YIr2Sn2 in P4/nmm by r²SCAN -> average volume per atom 21 Å3/atom
C14H12N2O6 in P21/c by r²SCAN+rVV10 -> average volume per atom 9 Å3/atom
Rb6Hg3F14 (rubidium mercury fluoride) in P3 by r²SCAN -> average volume per atom 22 Å3/atom
MnIn(BO3)2 in P-1 by r²SCAN+U -> average volume per atom 10 Å3/atom
Ba2SrGe2 (barium strontium germanide) in C2/c by r²SCAN -> average volume per atom 37 Å3/atom
CsPaTe2Cl in P2_1/m by r²SCAN+rVV10 -> average volume per atom 40 Å3/atom
NaLiHfTe3 in P21/m by r²SCAN+rVV10 -> average volume per atom 28 Å3/atom
U-Au-Al compound UAu2Al2 in P4/nmm by r²SCAN -> average volume per atom 20 Å3/atom
C14H10BrNO2 in Cc by r²SCAN+rVV10 -> average volume per atom 11 Å3/atom
Ba-Cu-Al compound BaCuAl2 in R-3m by r²SCAN -> average volume per atom 25 Å3/atom
Ti2FeNiPt2Ga2 in P-4m2 by r²SCAN -> average volume per atom 14 Å3/atom
Ag2TiV2Se6 (silver titanium vanadium selenide) in C2/m by r²SCAN -> average volume per atom 21 Å3/atom
MgZrIn2 in Cmmm by r²SCAN -> average volume per atom 22 Å3/atom
Sc-Cu-Ga compound ScCu3Ga2 in P6_3/mmc by r²SCAN -> average volume per atom 14 Å3/atom
LiZnPO4·H2O in Pna21 by r²SCAN -> average volume per atom 11 Å3/atom; vs expt.: LiZnPH2O5 (Pca21): volume = 10.40 Å³/atom (293 K, diffraction)
Cs2CuNiCl6 (cesium copper nickel chloride) in I4/mmm by r²SCAN+U+rVV10 -> average volume per atom 25 Å3/atom
LiSrP in P-6m2 by r²SCAN -> average volume per atom 23 Å3/atom
BaN2F in Pmmn by r²SCAN -> average volume per atom 17 Å3/atom
Nb2Co12P7 (niobium cobalt phosphide) in P-6 by r²SCAN -> average volume per atom 11 Å3/atom
La5AgTe8 (lanthanum silver telluride) in I-4 by r²SCAN+rVV10 -> average volume per atom 32 Å3/atom
Pd5InTe (palladium indium telluride) in P4/mmm by r²SCAN -> average volume per atom 18 Å3/atom
KHoBeF6 (potassium holmium beryllium fluoride) in P2_1/m by r²SCAN -> average volume per atom 13 Å3/atom
LiFe2Br6 (lithium iron bromide) in C2/c by r²SCAN+U+rVV10 -> average volume per atom 30 Å3/atom
LaAg2CuF8 (lanthanum silver copper fluoride) in P-1 by r²SCAN+U -> average volume per atom 14 Å3/atom
CaZnP in C2/m by r²SCAN -> average volume per atom 21 Å3/atom
Li-Sr-Pt-Al compound LiSr2Pt2Al in Ibam by r²SCAN -> average volume per atom 23 Å3/atom
Pt-Ag compound Pt3Ag5 in R-3m by r²SCAN -> average volume per atom 16 Å3/atom
BaYAuSeS2 in Cmcm by r²SCAN+rVV10 -> average volume per atom 25 Å3/atom
AgBi5Se8 (silver bismuth selenide) in F-43m by r²SCAN+rVV10 -> average volume per atom 31 Å3/atom
Ba3CaBi6Se13 (barium calcium bismuth selenide) in P2_1/m by r²SCAN+rVV10 -> average volume per atom 30 Å3/atom
Rb2YbP2O7 in C2/c by r²SCAN -> average volume per atom 15 Å3/atom
Ca-La-Mg compound CaLaMg in P4/nmm by r²SCAN -> average volume per atom 34 Å3/atom